Calculated properties

1. LuPtSi₂ in Immm, No. 71: PBE magnetization M 0.00 Bohr magnetons per atom
2. alpha-MnTe in P63/mmc: r²SCAN average volume per atom 24.5 Å³/atom [expt.: volume 25.70 Å³/atom (300 K, diffraction)]
3. La₄Si₂Bi in I4̄2d, No. 122: r²SCAN average volume per atom 30.9 Å³/atom
4. ScMgAg in P4/mmm, No. 123: r²SCAN mass density 4.75 g cm⁻³, crystal binding energy relative to isolated atoms 3.02 eV per atom, total DOS at the Fermi energy 0.55 per eV per atom
5. Hf5Ni8Ga3 in Pm-3m: PBE E_form -0.47 eV per atom
6. Cs₂Co₂O₅ in Cmc2₁, No. 36: r2SCAN+U mass density 4.10 g cm⁻³, formation energy ΔE_cp relative to the most competing phases 103 meV atom⁻¹
7. BiAsBr₅Cl in P1̄, No. 2: r2SCAN+D4 E_form -0.70 eV per atom
8. TlAgPb2F6 in P3m1: HSE06 calculated VBM–CBM gap 4.42 eV
9. CsCO₂F in Cm, No. 8: PBE0 magnetization M 0.00 Bohr magnetons per atom
10. Cu₂FeS₂Cl in I4̄m2, No. 119: r²SCAN maximum local magnetic moment 3.38 μ_B, spontaneous magnetization 0.00 T, energy by which FM order is favored over the best competing order -357 meV per magnetic atom
11. LiBeP in P4/nmm: r2SCAN+rVV10 magnetization M 0.00 Bohr magnetons per atom
12. Cs2LiInF6 in R-3m: r²SCAN mass density 4.89 g cm⁻³, formation energy ΔE_cp relative to the most competing phases 17 meV atom⁻¹, crystal binding energy relative to isolated atoms 4.07 eV per atom
13. PbHfO₃ in Cmcm, No. 63: r2SCAN+rVV10 mass density 10.30 g cm⁻³, formation energy ΔE_cp relative to the most competing phases 95 meV atom⁻¹, crystal binding energy relative to isolated atoms 6.40 eV per atom
14. TiTaB3 in Cmcm: PBE average volume per atom 9.7 Å³/atom
15. Ba₃Zr₂TeO₉ in P3̄m1, No. 164: r²SCAN magnetization M 0.00 Bohr magnetons per atom
16. V₁₁Rh₅ in P4̄m2, No. 115: r²SCAN average volume per atom 13.4 Å³/atom
17. Na₃LaBi₂ in P3̄m1, No. 164: r²SCAN average volume per atom 29.8 Å³/atom
18. Rb₂Ag₃InTe₄ in P4₂/mcm, No. 132: r2SCAN+rVV10 average volume per atom 31.3 Å³/atom
19. ClOF₃ in P2₁/c, No. 14: r2SCAN+rVV10 E_form -0.59 eV per atom
20. Rb2CuCl4 in Cmce: r²SCAN transport spin polarization for the optimal current direction 0.0 %, largest altermagnetic splitting between spin-up and spin-down bands 0.00 eV, average altermagnetic (AM) splitting of opposite-spin bands 0.000 eV, energy by which the lowest altermagnetic ordering is favored over its best non-AM competitor -22.2 meV per magnetic atom
21. KCuSe in Pnma, No. 62: PBE average volume per atom 33.8 Å³/atom [expt.: KCuSe (P63/mmc): volume 24.06 Å³/atom (diffraction)]
22. PbBe(OH)₄ in P2₁, No. 4: r2SCAN+rVV10 E_form -1.47 eV per atom
23. NH₄SnI₅ in P4̄2m, No. 111: r²SCAN calculated VBM–CBM gap 1.42 eV
24. AgVCl₆ in R3̄, No. 148: r²SCAN mass density 3.39 g cm⁻³, formation energy ΔE_cp relative to the most competing phases 31 meV atom⁻¹, crystal binding energy relative to isolated atoms 2.97 eV per atom